DFT results

Compound & Symmetry & Case & Method & Remark & Result & observed \\
\hline
rhombohedral Sr2RhGa & R3m & - & r2SCAN & doubtful & average band velocity magnitude at E_F 4.161 10⁵ m/s & - \\
hexagonal PtAs(10-10) surface & P6_3/mmc & thickness t = 13.4 Å & r2SCAN+D3(BJ) & - & DOS within ~0.2 eV of E_F 0.466 states/eV per atom & - \\
orthorhombic PdW15 & Cmmm & mid pair & PBEsol & doubtful & E_int of the pair (< 0 for attraction) -0.109 eV & - \\
PtAg5 & - & film with its surfaces parallel to the (10-10) planes, t_film ≈ 13 Å, surface ∥ parent {11-20}_hex & PBEsol & - & electron work function 4.45 eV & - \\
trigonal VMo3Ga2C2 & P3m1 & neutral missing carbon atom (next to 6 Mo), cell size N_atoms = 32 & HSE06 & - & DOS within ~0.4 eV of E_F 0.394 states/eV per atom & - \\
trigonal Ge3Si2C & P3m1 & - & PET-MAD-S 1.6 (machine-learned potential) & - & mean atomic volume 17.9 Å^3/atom & - \\
hexagonal LaPt2Al3 & P6/mmm & neutral platinum-on-aluminum antisite defect, pure-element reservoirs, 36-atom supercell & MACE-MPA-0 (machine-learned potential) & - & E_f -0.53 eV & - \\
Ga2Te5 & I4/m & Cl substituting for Ga, 1 in 8 & N12 & doubtful: it includes the strain energy of another functional's geometry & substitution energy E_sub 2.08 eV & - \\
monoclinic Sr2ZnO3(001) surface & C2/c & thickness t = 5.9 Å & PBEsol & - & surface energy σ 1.05 J m⁻² & - \\
orthorhombic TiTa(100) surface & Cmmm & thickness t = 9.3 Å & r2SCAN & - & surface energy σ 2.22 J m⁻² & - \\
monoclinic Fr3YLu2S6 & C2/m & - & HSE06 & - & formation energy from the elements -1.96 eV per atom & - \\
Li3CeBiAs & C2/m & - & PBEsol & - & formation energy from the elements -0.77 eV per atom & - \\
orthorhombic CaLa2Ni2(100) surface & Cmmm & thickness t = 8.3 Å & PBEsol & doubtful: the cells may differ in a second way, such as a distortion that only some of them made, so their differences needn't come from the stated change & surface energy σ 0.85 J m⁻² & - \\
tetragonal Cu3In & I4/mmm & - & r2SCAN & - & lattice parameter along the a axis 3.842 angstrom; c-axis lattice parameter 14.98 angstrom; volumetric mass density 9.177 g/cm³; ⟨d_NN⟩ 2.662 angstrom; shortest interatomic contact 2.655 angstrom & - \\
Ti2InN MAX phase & - & gallium dopant on an indium site, 1 out of 8 & PBEsol & - & DOS within ~0.4 eV of E_F 0.508 states/eV per atom & - \\
tetragonal CeSbTe & P4/nmm & - & r2SCAN & doubtful: the cell isn't fully relaxed & net magnetization 0.31 μB per atom & - \\
tetragonal V5Se4(110) surface & I4/m & thickness t = 13.0 Å & SevenNet-0 (machine-learned potential) & - & surface energy σ 0.24 J m⁻² & - \\
orthorhombic strontium peroxide(010) surface & Immm & thickness t = 10.9 Å & PBEsol+D3(BJ) & - & EA 2.25 eV & - \\
rhombohedral YZrN2(10-10) surface & R-3m & thickness t = 9.5 Å & HSE06 & - & electron work function 3.77 eV & - \\
C15 TiCr2 & - & lithium dopant on a titanium site, 1 out of 8 & r2SCAN & - & substitution energy E_sub 3.17 eV & - \\
monoclinic LaCuO3 & P2_1/c & - & PBEsol & - & mean atomic volume 14.7 Å^3/atom & LaCuO3 (P4/mmm): volume = 11.59 Å³/atom (diffraction) \\
monoclinic Mg2Ga2Al3(100) surface & C2/m & thickness t = 9.5 Å & r2SCAN & - & electron work function 4.08 eV & - \\
In3Ga2PSb4 & Imm2 & - & r2SCAN & - & mean atomic volume 30.6 Å^3/atom & - \\
monoclinic MnFeTi3O8 & Cm & - & PBEsol & not the ground state & largest local spin magnetic moment μ_spin 3.926 μ_B & - \\